DFT results

* wurtzite CdS in P63mc, geometry: r2SCAN-rVV10: RPA formation energy -0.8 eV per atom; vs experiment: formation enthalpy -0.84 eV/atom (α (hexagonal), 298 K)
* FeV2O4 in Fd-3m: revPBE formation energy -1.8 eV per atom
* Na3Li(SO4)2·6H2O in R3c: DFT (r2SCAN) formation energy -1.5 eV per atom
* monoclinic GaTlSe2: BEEF-vdW formation energy -0.6 eV per atom
* Y2Fe14B in P42/mnm: hybrid DFT (HSE06) formation energy -0.1 eV per atom
* cristobalite-type BPO4 in I-4: rVV10 formation energy -2.3 eV per atom
* Mn2Nb in P63/mmc: DFT (PBE) formation energy -0.1 eV per atom; vs experiment: formation enthalpy -45.2 kJ/mol, or -0.156 eV per atom (at 298 K, by drop calorimetry)
* Al2Fe3Si4 in Cmcm: r²SCAN0 formation energy 0.1 eV per atom
* Heusler GaNbNi2: vdW-DF-cx formation energy -0.4 eV per atom
* Be3Mn4Si3O12S in P-43n: MS2 formation energy -2.4 eV per atom
* ilmenite (TiFeO3): BLYP formation energy -2.3 eV per atom; vs experiment: formation enthalpy -288.5 kcal/mol (ilmenite)
* rock-salt LiF: DFT (PBEsol) formation energy -3.0 eV per atom; vs experiment: formation enthalpy -146 kcal/mol, or -3.17 eV/atom (rock salt)